Calculated properties

tetragonal Cu8Ge(100) surface (I4/mmm, #139), 15.3-Å-thick slab by r2SCAN+SOC (remark: doubtful: it includes the strain energy of another functional's geometry) → surface formation energy 1.61 J m⁻²
Zr2BiO2 (I4/mmm) by r²SCAN → average DOS within approximately ±0.4 eV of the Fermi level 0.294 states/eV per atom
Co3Zn2Ge2, (0001) film, about 13 Å thick (on the ordered crystal's own axes), with Hg for the outermost Zn by vdW-DF2 → average DOS within approximately ±0.2 eV of the Fermi level 0.671 states/eV per atom
monoclinic Y5S6(010) surface (C2/m, #12), 5.8-Å-thick slab by HSE06 → average DOS within approximately ±0.2 eV of the Fermi level 0.318 states/eV per atom
orthorhombic rubidium tin trichloride(010) surface (Amm2, #38), 19.0-Å-thick slab by rev-vdW-DF2 (remark: doubtful: the cells may differ in a second way, such as a distortion that only some of them made, so their differences needn't come from the stated change) → IP 5.20 eV
tetragonal CeCoGe (P4/nmm, #129) by PBEsol → average volume per atom 18.4 Å^3/atom [experimental value: volume = 19.90 Å³/atom (diffraction)]
tetragonal BaLaMn2S5 (P4/mmm, #123), point defect P_S (site 2 of 2), 1 out of 20 by r²SCAN (remark: not the ground state) → average DOS within approximately ±0.4 eV of the Fermi level 0.171 states/eV per atom, spin polarization around the Fermi energy 89.84 %, total magnetic moment per cell 35 Bohr magnetons, highest spin moment of any atom 4.096 Bohr magnetons
monoclinic arsenic (P21/c, #14) by HSE06+D3(BJ) → computed band gap 0.31 eV [experimental value: As (amorphous): band gap = 1.18 eV (300 K)]
ScHfIr2 (I4/mmm) by r²SCAN → average volume per atom 17.0 Å^3/atom
hexagonal Fe3Sn (P63/mmc, #194) by r²SCAN → average DOS within approximately ±0.4 eV of the Fermi level 0.518 states/eV per atom, spin polarization around the Fermi energy -25.71 %, highest spin moment of any atom 2.610 Bohr magnetons [experimental value: ordered moment = 2.2 μB (for Fe, saturation magnetisation)]
hexagonal Zr4SnPN2(11-20) surface (P-6m2, #187), 6.7-Å-thick slab by HSE12s → computed band gap 0.00 eV
21R-SiC (R3m), Na substituting for Si (site 6 of 7), 3.57% Na by HSE06 → computed ε(lowest unoccupied) − ε(highest occupied) 1.118 eV, total magnetic moment per cell 1 Bohr magnetons, highest spin moment of any atom 0.253 Bohr magnetons